Compound & Symmetry & Case & Method & Remark & Result & experimental value \\
\hline
In3Sn intermetallic & Cm & - & MACE-MPA-0 (machine-learned potential) & doubtful: it relaxed to a cell whose proportions differ from the given one's by over 8% & bulk modulus 31 GPa & - \\
La2FeAlO6 & P4/mmm & at 8 GPa & GGA-PBE & doubtful & largest spin moment on one atom 1.932 μB & - \\
silver(I) bromide (AgBr) & - & isolated sheet, in the AgI lattice & HSE & - & calculated band gap 3.10 eV & - \\
stannic oxide (SnO2) & P213 & - & HSE06@PBE & - & calculated smallest direct gap 3.880 eV & SnO2 (rutile, P42/mnm): band gap 3.6 eV (direct, low temperature) \\
GeSi4C4Sn & Imm2 & -3% biaxial strain in the (001) plane & GGA-PBE & doubtful: the k-mesh, or the interpolation on it, may be too coarse & density of states within about 0.2 eV of the Fermi level 0.149 states/eV per atom & - \\
ordered SnS1.5Se0.5 & P3m1 & - & LDA & - & density of states within about 0.2 eV of the Fermi level 0.401 states/eV per atom & - \\
Fe2CoNi intermetallic & P4/mmm & - & EAM (force field) & doubtful: it relaxed to a cell whose proportions differ from the given one's by over 8% & elastic constant C44 115.7 GPa; Poisson's ratio (Hill average) 0.343 & - \\
ordered Ga1.5Al0.5O3 & R3 & - & WC & - & calculated band gap 3.29 eV & Ga1.5Al0.5O3 (alloy, monoclinic beta, C2/m): band gap 5.15 eV (film, XPS energy loss onset) \\
calcium bismuth niobium oxide Ca2BiNbO6 & Amm2 & - & AM05 & - & mean electron effective mass 0.95 electron masses & - \\
copper manganese oxide CuMnO2 & P-1 & +3% [001] uniaxial strain & GGA-PBE & - & mean electron effective mass 0.99 electron masses & - \\
Na2Nb2O3Se3 & R3 & - & MACE-MPA-0 (machine-learned potential) & - & volume 18.8 Å³ per atom & - \\
HfSSe & P3m1 & +1.5% shear, axes [0001] and [1-100] & rev-vdW-DF2 & - & lowest optical phonon at the zone centre (negative if imaginary) 107.4 cm⁻¹ & - \\
sodium cadmium phosphide NaCdP & P63mc & - & GGA-PBEsol & - & shear modulus (Hill average) 16.58 GPa; Young's modulus (Hill average) 42.52 GPa; elastic constant C11 99.79 GPa; elastic constant C12 41.77 GPa; elastic constant C13 5.81 GPa; elastic constant C33 36.98 GPa & - \\
CdZnTe2 & P-4m2 & - & HSE & - & calculated band gap 1.97 eV & - \\
beta-tin-type indium(III) antimonide & - & under biaxial strain of +1.6% in the (001) plane, other dimensions fixed & PBE+D3(BJ) & doubtful & energy relative to the unstrained cell 5.822 meV/atom & - \\
ordered Sn0.5Ge0.5Se2 & P-3m1 & - & LDA & doubtful & density of states within about 0.2 eV of the Fermi level 0.307 states/eV per atom & - \\
K2WCl6 & Fm-3m & - & GGA-PBEsol & - & volume 25.2 Å³ per atom & - \\
rorisite (CaFCl) & - & - & GGA-PBEsol & - & volume 16.7 Å³ per atom & volume 17.23 Å³/atom (diffraction) \\
niobium ruthenium oxide NbRu3O8 & Cmmm & -4.5% [100] uniaxial strain & GGA-PBE & - & volume 10.8 Å³ per atom & - \\
scandium indium aluminum oxide ScIn2AlO6 & Cm & +2% (010) biaxial strain & LDA & doubtful & energy relative to the unstrained cell 9.617 meV/atom & - \\
ordered In0.5Ga1.5O3 & Cm & +2.4% (100) biaxial strain & vdW-DF-C09 & doubtful & hole mass (harmonic mean over directions) 0.562 m_e & - \\
Mn4NiZn5 intermetallic & Cmmm & +3% (001) biaxial strain & GGA-PBEsol & - & lattice constant a 4.248 Å; lattice constant b 21.20 Å; lattice constant c 2.794 Å; density 7.989 g/cm³; mean distance to the nearest neighbour 2.514 Å; shortest distance from Mn to its first shell of neighbours 2.549 Å & - \\
hafnium titanium molybdenum silicide Hf2TiMoSi4 & Pmmm & at 12 GPa & MACE-MPA-0 (machine-learned potential) & - & volume 14.8 Å³ per atom & - \\
SiGe & P3m1 & - & LDA & doubtful: the gap is so narrow that the bands may be crossed or inverted & calculated smallest direct gap 0.088 eV & - \\
ordered GaP0.25As0.75 & I-42m & under biaxial strain of -4.5% in the (001) plane, other dimensions fixed & GFN1-xTB (tight binding) & - & energy relative to the unstrained cell 44.54 meV/atom; mean in-plane stress, positive in tension -7.611 GPa & - \\
CoV2 intermetallic & Fm-3m & - & MACE-MPA-0 (machine-learned potential) & - & formation energy 0.34 eV per atom & - \\
indium gallium sulfide InGaS3 & R3c & +4.5% shear, axes [11-20] and [1-100] & GGA-PBE & - & mean distance to the nearest neighbour 2.420 Å; shortest distance from Ga to its first shell of neighbours 2.364 Å; longest distance from Ga to its first shell of neighbours 2.766 Å & - \\
hafnium titanium silicide Hf4Ti4Si5 & Cmmm & +3% (001) biaxial strain & MACE-MPA-0 (machine-learned potential) & doubtful: it relaxed to a cell whose proportions differ from the given one's by over 8% & energy relative to the unstrained cell 6.637 meV/atom; mean in-plane stress, positive in tension 2.119 GPa & - \\
rock-salt NaCl & Fm-3m & - & GLLB-SC & - & calculated band gap 9.54 eV & band gap 9.0 eV \\
TaNbAsP & Imm2 & -3% [100] uniaxial strain & GGA-PBEsol & - & lattice constant a 3.260 Å; lattice constant b 3.430 Å; lattice constant c 11.55 Å; density 9.763 g/cm³; mean distance to the nearest neighbour 2.527 Å; shortest distance from P to its first shell of neighbours 2.498 Å & - \\
YFeO3 & R3c & - & GGA-PBE & - & volume 11.9 Å³ per atom & YFeO3 (Pnma): volume 11.19 Å³/atom (diffraction) \\
WCo3PtNi3 intermetallic & P-4m2 & +2% [110] uniaxial strain & r²SCAN & - & net magnetic moment 0.61 μB per atom & - \\